First-principles data

DFT (LDA) gives A15 niobium-tin in Pm-3n, No. 223 (-1% uniaxial strain parallel to [111]) a density of states within about 0.2 eV of the Fermi energy of 1.477 states/eV per atom.
DFT-PBEsol predicts that Ti6Al2P in P-62m has an electron-phonon resistivity at 300 K of 42.6 μΩ-cm.
GLLB-SC predicts that Mg2Zn3Se3Te2 in Cm, No. 8 has a calculated band gap of 2.56 eV.
PET-OMAD-S (machine-learned potential) predicts that SnZrBr6 in R-3, No. 148 (remark: without LO-TO splitting) has an ω_max(Γ) of 195 cm^-1.
DFT (LDA) gives Y2O2Te (yttrium oxytelluride) in I4/mmm, No. 139 (uniaxial strain ∥ [100]: +1.6%, transverse dimensions constant) an E(ε) − E(0) of 2.770 meV/atom and a σ (uniaxial, tension positive) of 3.202 GPa.
r2SCAN+SOC predicts that Rb2KAt3 in P-3m1, No. 164 has a calculated E_g (direct) of 2.727 eV.
LDA+U predicts that Mg3Zn2Se2Te3 in R3m has a hole eff. mass (directional harmonic avg.) of 0.320 m₀.
MACE-MPA-0 (machine-learned potential) predicts that CaCu4P2 in R-3m, No. 166 has a C44 of 36.74 GPa, a Voigt-Reuss-Hill Poisson ratio ν_VRH of 0.334, a longitudinal wave speed c_L in a polycrystal of 5.106 km/s, a transverse acoustic velocity v_T in polycrystalline form of 2.548 km/s and a θ_D from elastic constants of 345.6 K.
hybrid DFT (HSE06) gives AlGaSe5 in I-4, No. 82 (remark: without LO-TO splitting) an ω_max(Γ) of 387 cm^-1.
HISS gives TaV2SiC4 in P3m1, No. 156 (-1% (10-10) biaxial strain) a calculated band gap of 0.00 eV.
DFT (r2SCAN) gives Ba2Mn2FeCoP4 in C222, No. 21 an a-axis length of 5.397 angstrom, a cell length b of 12.35 angstrom, a c of 5.398 angstrom, a D_calc of 5.755 g/cm^3, a mean NN distance of 2.425 angstrom and a d_min(Co–first shell) of 2.209 angstrom.
MACE-MPA-0 (machine-learned potential) gives La2SnSe in P4/mmm, No. 123 (remark: without LO-TO splitting) an ω_max(Γ) of 133 cm^-1.
HISS predicts that YSc3In2N6 in P3m1 (+4.5% biaxial strain in the (10-10) plane, other dimensions held) has a calculated band gap of 1.95 eV.
HISS+SOC predicts that LaYZnAl in Imm2, No. 44 has a calculated band gap of 0.00 eV.
DFT (LDA) gives Ge3In2S6 in R3m, No. 160 (same cell size and shape as Ge3Bi2S6) a calculated band gap of 0.00 eV.
hybrid DFT (HSE06) predicts that CdGa2O4 in Imma has a calculated band gap of 2.46 eV. Experimentally, CdGa2O4 (Fd-3m) has a band gap of 3.5 eV (powder, diffuse reflectance).
DFT-PBEsol predicts that Sc3N2 in P-3m1, No. 164 (+1% (0001) biaxial strain) (remark: without LO-TO splitting) has an ω_max(Γ) of 531 cm^-1.
hybrid DFT (HSE06) predicts that ZrO2 (zirconia) in Pca2_1, No. 29 has a calculated band gap of 5.50 eV. When ZrO2 (phase not stated) is measured, the band gap is 5.8 eV (gate oxide).
PET-OMat-S (machine-learned potential) gives Zr2RuRh in Fm-3m a longitudinal wave speed c_L in a polycrystal of 4.938 km/s, a transverse acoustic velocity v_T in polycrystalline form of 2.083 km/s and a θ_D from elastic constants of 269.2 K.
rSCAN gives hexagonal barium bromide (-3% uniaxial strain parallel to [1-100]) a calculated band gap of 4.31 eV.
hybrid DFT (HSE06) predicts that PdIn in Pm-3m, No. 221 (-0.8% uniaxial strain parallel to [110]) has an average volume per atom of 17.4 Å3/atom.
hybrid DFT (HSE06) predicts that BaInO6I in P312, No. 149 has an average volume per atom of 16.1 Å3/atom.
DFT (r2SCAN) gives Au2Cu2SnSb in I4mm, No. 107 a lowest ω_opt(Γ) (< 0 if imaginary) of 10.38 cm^-1.
rev-vdW-DF2 gives SrAg2GaSn in Imm2, No. 44 a density of states within about 0.2 eV of the Fermi energy of 0.493 states/eV per atom.